* ferroelectric sodium nitrite(100), film thickness 3.5 Å: HSE06@PBE calculated smallest valence-to-conduction band gap at the same k-point 4.926 eV [observed: bulk NaNO2 (Imm2): optical gap 3.22 eV (77 K, optical absorption onset)]
* monoclinic indium disilicate (In2Si2O7) (C2/m, no. 12), neutral Si vacancy, 33-atom supercell, elemental reference states: DFT (PBE) ΔE_f 14.9 eV
* trigonal Ga4N3P (P3m1, no. 156), neutral N vacancy (site 2 of 3), 32-atom supercell: r2SCAN meta-GGA N(E) within ~0.4 eV of E_F 0.107 states/eV per atom
* rhombohedral SSeZr (R3m, no. 160), isolated sheet, 1L: DFT-LDA (remark: doubtful) E_vac − E_CBM 5.9 eV
* trigonal AlGa5N4P2 (P3m1, no. 156): DFT (PBE) unit-cell parameter a 3.412 Å, lattice parameter c 17.06 Å
* rock-salt thallium bromide, neutral native Tl interstitial, 32-atom supercell: DFT (PBE) largest displacement of a host atom 0.420 Å
* trigonal C6Ge5Si(10-10) (P31m, no. 157), film thickness 14.3 Å: rVV10 E_vac − E_CBM 4.3 eV
* α-quartz silica(0001), film thickness 12.7 Å: HSE06+D3(BJ) calculated band-gap energy 5.5 eV [observed: bulk SiO2 (hexagonal, P3121): band gap 8.9 eV (direct)]
* orthorhombic titanium monosilicide (TiSi) (Cmmm, no. 65), (010) facet, film thickness 12.6 Å: DFT (PBEsol) E_vac − E_F 3.4 eV
* trigonal Nb2S2SeTe (P3m1, no. 156), neutral S vacancy (site 1 of 2), 24-atom supercell, elemental reference states: MACE-MPA-0 (machine-learned potential) (remark: doubtful: it includes the strain energy of another functional's geometry) ΔE_f 2.6 eV
* rhombohedral BiSbSnTe4 (R3m, no. 160), isolated sheet, 1L: HSE06 hybrid DFT (remark: doubtful) E_vac − E_CBM 4.3 eV
* InGa3O6 (Cm): DFT (PBEsol) E_form -1.9 eV per atom